Calculated properties

When KAgC$_2$N$_2$ (space group R-3m, No. 166) is calculated with DFT (r2SCAN), the onset of strong absorption (10 per μm) is 3.788 eV, the reflectance at 589 nm is 6.671 %, the refractive index at 589 nm is 1.696, the extinction coefficient at 589 nm is 0.000, the refractive index at 193 nm is 1.647 and the extinction coefficient at 193 nm is 0.380. Experimentally, KAgC2N2 (trigonal (F5_10), P-31c) has a refractive index of 1.6035 (at 589 nm, along c). We ran DFT (r2SCAN) on W$_3$C (space group Pnma, No. 62) (lattice parameters set to Cr$_3$C values) and found that its calculated band gap is 0.00 eV. We ran vdW-DF on Ge6Si3C (space group R3m) (+2.4% biaxial strain in the (0001) plane) and found that its calculated band gap is 0.00 eV. We ran DFT (LDA) on B$_5$AlN$_4$As$_2$ (space group R3, No. 146) (remark: doubtful: it includes the strain energy of another functional's geometry) and found that its energy of formation is -0.58 eV per atom. We ran PET-MAD-S 1.6 (machine-learned potential) on CaAl$_2$ (space group R-3m, No. 166) (remark: doubtful: it relaxed to a cell whose proportions differ from the given one's by over 8%) and found that its volume is 23.7 Å³ per atom. In experiments on CaAl2 (Fd-3m), the volume is 21.49 Å³/atom (diffraction). We ran BEEF-vdW on Ni12SnSi3 (space group P4/mmm) and found that its energy of formation is -0.36 eV per atom. When Sr2FeCuP2 (space group P-6m2) is calculated with PET-OMat-S (machine-learned potential) (remark: not the ground state), the elastic constant C44 is 34.60 GPa, the Poisson's ratio (Hill average) is 0.266, the longitudinal speed of sound in a polycrystal is 4.971 km/s, the transverse speed of sound in a polycrystal is 2.807 km/s and the elastic Debye temperature is 337.0 K. When Mn$_2$Ir (space group C2/m, No. 12) (pressure: 9 GPa) is calculated with DFT (r2SCAN), the volume is 11.5 Å³ per atom. We ran vdW-DF-cx on Ni$_3$Ir$_2$Co$_5$ (space group P3m1, No. 156) and found that its net moment is 1.05 μB per atom. When Ge2CdS2Te (space group P-3m1) is calculated with MACE-MPA-0 (machine-learned potential), the energy of formation is -0.24 eV per atom. When FePd$_2$Ni$_5$ (space group I4/mmm, No. 139) (pressure: 6 GPa) is calculated with SOGGA, the net moment is 0.79 μB per atom. We ran r²SCAN+rVV10 on MoS2 (space group P-6m2) (at 2 GPa) and found that its lattice constant a is 3.156 Å, its lattice constant c is 18.63 Å, its density is 4.961 g/cm³, its mean distance to the nearest neighbour is 2.397 Å and its mean distance from the S site to its 3 nearest neighbours is 2.397 Å. Measurements on MoS2 (hexagonal, molybdenite, P63/mmc) at ambient pressure find a density of 5.06 g/cm³ (288 K).